According to r2SCAN, Ge substituting for Sb in hexagonal Sr3BSbO3 (P6_3/mmc, No. 194) (1 in 6) (remark: doubtful) has a maximum local spin moment of 0.519 μB.

According to HSE06, Pr2O2S (P-3m1) has a maximum local spin moment of 1.890 μB.

At the r²SCAN+rVV10 level, the (110) surface of cubic CoNiZnGe (F-43m, No. 216) (6.0 Å film) shows a maximum local spin moment of 1.460 μB.

According to r²SCAN+D3(BJ), S substituting for F in tetragonal BaMgBiF (P4/nmm, No. 129) (1 in 8) has a maximum local spin moment of 0.104 μB.

Experiment gives RbUO3 (Pm-3m) an ordered moment of 0.2 μB (for U, low-temperature neutron powder diffraction). At the LDA level, RbUO3 (Pm-3m) shows a maximum local spin moment of 0.950 μB.

At the r2SCAN level, a neutral As self-interstitial in rhombohedral AgNi2AsO6 (R3, No. 146) (40-atom cell) shows a maximum local spin moment of 1.641 μB.

According to PBEsol, Ce2Cu2O2TeS (Imma) has a maximum local spin moment of 0.900 μB and a ΔE_mix vs. P4/nmm CeCuOTe and P4/nmm CeCuOS of 23.14 meV atom⁻¹.

At the PBEsol level, the (001) surface of alpha-Sr2VO4 (I4/mmm) (6.3 Å film) (remark: doubtful: differences from other cells or methods may come from unequal k-meshes, smearings or other settings) shows a maximum local spin moment of 0.505 μB.

In the lab, LaVO3 (Pnma) shows an ordered moment of 1.3 μB (distorted perovskite, for V, neutron scattering). At the r2SCAN level, orthorhombic LaVO3 (remark: not the ground state) shows a maximum local spin moment of 1.592 μB.

At the HISS level, the (001) surface of ferropseudobrookite (FeTi2O5) (10.0 Å film) shows a maximum local spin moment of 3.510 μB.

According to HSE06, La2ZnVO6 (R-3) has a maximum local spin moment of 0.835 μB.

At the GAM level, rhombohedral ZnBi2MnO6 (R3, No. 146) shows a maximum local spin moment of 2.982 μB.